First-principles data

Stillinger-Weber (force field) predicts that ordered CdS₀.₅Se₀.₅ (P-4m2, no. 115) ((001) in-plane biaxial strain of -1.5%) has a mean atomic volume of 26 Å^3/atom.

r²SCAN predicts that ScAlO3 (C2/c) (at 8 GPa) has a cell parameter a of 8.670 Å, a b of 5.086 Å, a lattice constant c of 5.020 Å, a density ρ of 4.382 g/cm³, a mean nearest-neighbour distance of 1.887 Å and a distance from aluminum to the closest atom in its first coordination shell of 1.849 Å. In experiments on ScAlO3 (perovskite, Pnma) at ambient pressure, the density is 4.28 g/cm³.

SCAN predicts that the manganese telluride MnTe (P6₃/mmc, no. 194) (remark: doubtful: the gap is so narrow that the bands may be crossed or inverted) has a calculated smallest direct gap of 0.766 eV. Experimentally, it has a smallest direct gap of 1.3 eV (NiAs type, approximate).

GGA-PBEsol gives TiMoCo3Al3 (R-3m) a mean atomic volume of 13 Å^3/atom.

GGA-PBE predicts that cubic HfO₂ (Fm-3m, no. 225) has a S-wave velocity of the polycrystalline material of 3.224 km s⁻¹ and an elastic Debye temperature θ_D of 481.9 K. Experimentally, HfO2 (P21/c) has a Debye temperature of 484 K (polycrystal, from elastic constants, from sonic-resonance elastic moduli).

GGA-PBEsol gives Mn₂FeCo intermetallic (P4mm, no. 99) ((110) in-plane biaxial strain of +1.5%) a total magnetic moment per atom of 1.7 μB per atom.

RPBE predicts that the titanium vanadium oxide TiVO₄ (P2, no. 3) (remark: doubtful: it includes the strain energy of another functional's geometry) has a ΔE_f of -2.6 eV per atom.

MEAM (force field) gives MnFeCoNi5 (Pmm2) a wavenumber of the lowest-lying optical phonon at the Brillouin zone centre (negative if imaginary) of 140.6 cm-1.

GGA-PBEsol gives Hf₄C₃N (Pm-3m, no. 221) a density ρ of 13.23 g/cm³, a mean nearest-neighbour distance of 2.289 Å, a cell parameter a of 4.577 Å and a mean distance between the hafnium site and the 6 closest atoms of 2.289 Å.

GGA-PBEsol gives In₂B₃N₅ (C2, no. 5) (remark: doubtful) an electron effective mass of 0.54 mₑ.

GGA-PBE gives Ge₂Sn₂STe₃ (Pmmm, no. 47) (remark: doubtful: it includes the strain energy of another functional's geometry) a ΔE_f of -0.2 eV per atom.

rSCAN predicts that anatase TiO₂ has a ΔE relative to the rutile structure of -9.07 meV/atom.

PBE0@PBE gives the cadmium zinc tin oxide CdZnSn₂O₆ (R3, no. 146) a calculated band-gap energy of 3.3 eV.

GGA-PBE predicts that fcc Cu has a mean atomic volume of 12 Å^3/atom. As measured, Cu (Fm-3m) has a volume of 11.49 Å³/atom (180 K, diffraction).

SevenNet-0 (machine-learned potential) predicts that ordered Mg₀.₅Zn₀.₅F₂ (Cmmm, no. 65) has a mean atomic volume of 12 Å^3/atom.

MACE-MPA-0+D3(BJ) (machine-learned potential) gives ZrLaNO₂ (Pmma, no. 51) a mean atomic volume of 14 Å^3/atom.

GGA-PBEsol predicts that ordered Ge₁.₅Si₁.₅N₄ (Cc, no. 9) ((001) in-plane biaxial strain of +1%) has a calculated band-gap energy of 3.0 eV.

PBE+D3(BJ) predicts that the copper iodide CuI (P3m1, no. 156) ((0001)-plane biaxial strain: +2%, cell clamped out of plane) has a harmonic mean of the directional hole effective masses of 0.676 mₑ, a ΔE vs. the undeformed cell of 5.019 meV/atom and an average in-plane stress (tensile positive) of 1.532 GPa. Measurements on unstrained CuI (γ, F-43m) find a hole mass of 1.4 m_e.

PBE+U gives the nickel lead oxide NiPbO₃ (R3c, no. 161) a total magnetic moment per atom of 0.0 μB per atom.

GGA-PBEsol gives Fe2Re (P63/mmc) a calculated band-gap energy of 0.0 eV.

GGA-PBE gives the hafnium tantalum carbide HfTa₅C₆ (C2/m, no. 12) (shear strain of +1.5% between the [010] and [001] directions) a mean nearest-neighbour distance of 2.233 Å, a distance from hafnium to the closest atom in its first coordination shell of 2.273 Å and a distance from hafnium to the furthest atom in its first coordination sphere of 2.293 Å.

PET-OMat-S (machine-learned potential) gives SnSi6C7 (I-4m2) a ΔE_f of -0.1 eV per atom.

GGA-PBEsol predicts that Y₂PCl₃ (P4/mmm, no. 123) ((100) in-plane biaxial strain of -4.5%) has a mean atomic volume of 24 Å^3/atom.

PET-MAD-S 1.6+D3(BJ) (machine-learned potential) gives TaOCl₃ (P4₂/mnm, no. 136) (at a pressure of 1.5 GPa) a mean atomic volume of 21 Å^3/atom.